Calculated properties

optB88-vdW gives Ba2V2Te2O11 in P21/m a unit cell dimension a of 7.501 Å, a b of 7.699 Å, a unit cell dimension c of 9.599 Å and a ∠(a, c) of 93.64 deg.
HSE06 predicts that terbium tetraboride (TbB4) in P4/mbm has a unit cell dimension a of 7.092 Å and a unit cell dimension c of 4.018 Å. As measured, TbB4 (P4/mbm) has a = 7.119, c = 4.029 Å (295 K, synchrotron powder XRD).
HSEsol predicts that ReCl3 in R-3m (remark: it relaxed far from the starting structure) has a unit cell dimension a of 10.107 Å and a unit cell dimension c of 23.172 Å. Experiment gives it a = 10.27, c = 20.37 Å.
rVV10 predicts that Nb5Ga3 in I4/mcm has a unit cell dimension a of 10.402 Å and a unit cell dimension c of 5.122 Å. Experimentally, it has a = 10.306, c = 5.07 Å (W5Si3 type).
r2SCAN predicts that Cs3Bi2I6Cl3 in P-3m1 has a unit cell dimension a of 8.340 Å and a unit cell dimension c of 10.106 Å. Experiment gives it a = 8.244, c = 10.034 Å (trigonal layered <111> halide perovskite, 300 K, synchrotron powder XRD refinement).
vdW-DF-cx gives Cs in Fm-3m a unit cell dimension a of 7.619 Å.
revTPSS gives LaNi in Cmcm a unit cell dimension a of 3.821 Å, a b of 10.718 Å and a unit cell dimension c of 4.303 Å. In the lab, it shows a = 3.907, b = 10.81, c = 4.396 Å (on the paper's own axes).
HSE06 predicts that potassium peroxide (K2O2) in Cmce has a unit cell dimension a of 6.718 Å, a b of 6.969 Å and a unit cell dimension c of 6.473 Å. Experimentally, it has a = 6.736, b = 7.001, c = 6.479 Å (diffraction, on the paper's own axes).